Simulation summary

The (10-11) surface of GdNi3AlB (space group P6/mmm) was studied in DFT (r2SCAN), where its surface energy σ equals 1.69 J m⁻².
Within DFT (r2SCAN), the (10-12) Ti2Ta3Mo4 surface (space group P-3m1) is found to have a surface energy σ of 2.79 J m⁻².
Within DFT (r2SCAN), chalcopyrite BeSiAs2 is found to have a magnetic moment per atom of 0.00 μ_B/atom.
Within DFT (r2SCAN), PrAg2In (space group Fm-3m) is found to have a formation energy per atom of -0.41 eV/atom.
Within HSE06+D3, Sr2Bi2S5 (space group Pnma) is found to have a computed lowest direct bandgap of 1.83 eV, a computed SOC-corrected band gap of 1.30 eV, a crystal density of 5.62 g/cm3 and an energy above the convex hull of competing phases of 18 meV/atom.
Mg4Ag3Al (space group Im-3m) was studied in DFT (r2SCAN), where its G-modulus equals 31 GPa and its elastic modulus equals 81 GPa.
TlPaO3 (space group Pm-3m) was studied in r2SCAN (on a learned potential's structures, which DFT didn't relax again where its forces were small, with any size correction from that potential's own relaxations), where its diffusion barrier of interstitial copper along the most favourable path equals 1.192 eV.
Within DFT (r2SCAN), a neutral O vacancy in Ba2FeNbO6 (space group Fm-3m) (O-rich) is found to have a formation enthalpy of 4.25 eV.
Within an optimally tuned hybrid (PBE-based), Cu2ZnSiSe2S2 (space group P1) is found to have a tuned short-range Fock exchange fraction α of 25.3 % and a quadratic spread of the Wannier function used to tune the functional of 4.03 Å².
Within RPA, on RPBE's structures, the (0001) Ni7B3 surface (space group P6_3mc) is found to have a RPA adsorption energy of CO of -1.47 eV.
tetragonal yttrium pyrogermanate was studied in DFT (r2SCAN), where its V/N equals 13.1 Å3/atom. As measured, it has a volume of 13.02 Å³/atom (diffraction).
Within DFT (r2SCAN), the (001) surface of LiSn3Te4 (space group I4/mmm) is found to have a r2SCAN molecular adsorption energy of NH3 of -0.61 eV.